CaCoRuGe2 [F222] (I-4m2 order) was studied in r2SCAN meta-GGA, where its lattice parameter along the a axis equals 5.787 Å, its cell parameter along the b axis equals 5.790 Å, its lattice parameter c equals 10.21 Å, its mass per unit volume equals 6.703 g/cm3 and its average distance from each atom to its closest neighbor equals 2.539 Å.

ScHf3Co8 [R3m] was studied in HSE06 hybrid DFT, where its calculated energy band gap equals 0.0 eV.

Zr5TaSiC3 [P3m1] was studied in r2SCAN meta-GGA, where its reflectivity R(λ = 589 nm) equals 52.76 %, its refractive index at 589 nm equals 3.241, its 589 nm extinction coefficient equals 3.075, its refractive index at 193 nm equals 1.577 and its 193 nm extinction coefficient equals 1.898.

Within optB88-vdW, ZnGeO3 [P21/m] is found to have a calculated E_g^dir of 1.900 eV.

Within r2SCAN meta-GGA, CaIn3 [Pm-3m] is found to have a V/N of 26 Å³ per atom.

Within DFT (PBEsol), B3P2As [Pmm2] (at 8 GPa) is found to have a frequency of the lowest Γ-point optical mode (negative values denote imaginary frequencies) of 146.1 cm-1.

GdCuAl4Ge2 [R-3m] was studied in HSE06 hybrid DFT, where its formation energy from the elements equals -0.4 eV/atom.

Pt5CuP [P4/mmm] (+0.75% biaxial strain in the (001) plane) was studied in r²SCAN-L, where its calculated energy band gap equals 0.0 eV.

Pb7SnSe8 [Fm-3m] (+1% biaxial strain in the (001) plane, other dimensions held) was studied in DFT (PBEsol), where its strain-induced change in total energy equals 2.469 meV/atom and its mean in-plane stress (negative in compression) equals 1.413 GPa.

In6PSb5 [Pmmm] was studied in DFT (PBEsol), where its calculated energy band gap equals 0.0 eV.

CsRbH2 [P4/mmm] (-1.2% biaxial strain in the (110) plane) was studied in DFT (PBEsol) (remark: without LO-TO splitting), where its highest phonon wavenumber at q = 0 (without LO–TO splitting) equals 726 cm-1.

Within DFT (PBEsol), VPt [P4/mmm] is found to have a compression modulus of 270 GPa.

Pb3Hg2S5 [I4/mmm] was studied in TASK, where its calculated E_g^dir equals 1.677 eV.

ScInCS [P2/m] was studied in DFT-LDA (remark: doubtful: it includes the strain energy of another functional's geometry), where its formation energy from the elements equals -0.5 eV/atom.

cubic zinc dioxide (+3% uniaxial strain along [110]) was studied in BLYP, where its median energy of optical transitions equals 8.978 eV.

Sn2Ge5Te7 [R-3m] (-1% uniaxial strain along [0001]) was studied in SG4, where its calculated energy band gap equals 0.2 eV.

C4H12Ag2N4O8Pt [P21/c] (at 1 GPa) was studied in DD-RSH-CAM, where its calculated energy band gap equals 5.0 eV.

Ag5InF8 [C2/m] was studied in DFT-LDA (remark: doubtful: it includes the strain energy of another functional's geometry), where its formation energy from the elements equals -1.5 eV/atom.

Within MACE-MPA-0 (machine-learned potential), Cu2HgGeSeTe3 [Cm] is found to have a compression modulus of 43 GPa.

InSiO3 [P-31m] (-1% uniaxial strain along [1-100]) was studied in mBJ, where its effective mass of electrons equals 0.46 mₑ.

Within MACE-MPA-0 (machine-learned potential), Ta8Ru3Zn [P4/mmm] is found to have a frequency of the lowest Γ-point optical mode (negative values denote imaginary frequencies) of 39.11 cm-1.

Hf3TaSe8 [P-3m1] was studied in rVV10, where its density of states within about 0.4 eV of the Fermi energy equals 0.259 states/eV per atom.

Within r²SCAN+D3(BJ), C13H10N4O5 [C2] is found to have a V/N of 10 Å³ per atom. When it is measured, the volume is 9.89 Å³/atom (120 K, diffraction).

magnesium antimonate (MgSb2O6) [P-31m] was studied in DFT (PBEsol), where its Hill-averaged shear modulus G_H equals 64.70 GPa, its E_Hill equals 165.2 GPa, its stiffness matrix element C11 equals 284.2 GPa, its stiffness matrix element C12 equals 126.2 GPa and its stiffness matrix element C13 equals 60.90 GPa.

RbAsS3 [Immm] was studied in DFT (PBEsol), where its V/N equals 28 Å³ per atom.

Ge2SnS2Te [I4/mmm] was studied in DFT-LDA (remark: doubtful: it includes the strain energy of another functional's geometry), where its formation energy from the elements equals -0.3 eV/atom.

Within DFT (PBEsol), RuTi4Al5 [P4/mmm] is found to have a density of states within about 0.2 eV of the Fermi energy of 0.843 states/eV per atom, a Hill-averaged shear modulus G_H of 73.90 GPa, an E_Hill of 186.0 GPa, a stiffness matrix element C11 of 218.9 GPa, a stiffness matrix element C12 of 68.47 GPa and a stiffness matrix element C13 of 105.8 GPa.

Sr2CaIrSe6 [P21/c] was studied in r2SCAN meta-GGA, where its mass per unit volume equals 5.457 g/cm3, its average distance from each atom to its closest neighbor equals 2.645 Å, its lattice parameter along the a axis equals 7.705 Å, its cell parameter along the b axis equals 7.710 Å, its lattice parameter c equals 11.08 Å and its conventional unit cell angle β equals 125.5 deg.

Fe8Si [I4/mmm] (no spin) was studied in r2SCAN meta-GGA, where its V/N equals 10 Å³ per atom.

Within PET-OMAD-S (machine-learned potential), Zr4VN5 [R-3m] (remark: without LO-TO splitting) is found to have a highest phonon wavenumber at q = 0 (without LO–TO splitting) of 576 cm-1.

Within r²SCAN+rVV10, CO2 [Pa-3] (+3% uniaxial strain along [110], other dimensions held) is found to have an orientationally averaged effective hole mass (harmonic average) of 5.393 mₑ.

Within r²SCAN+D3(BJ), Sr3Ga3Ge2TaO14 [P321] (+1% biaxial strain in the (0001) plane) is found to have an effective mass of electrons of 0.44 mₑ.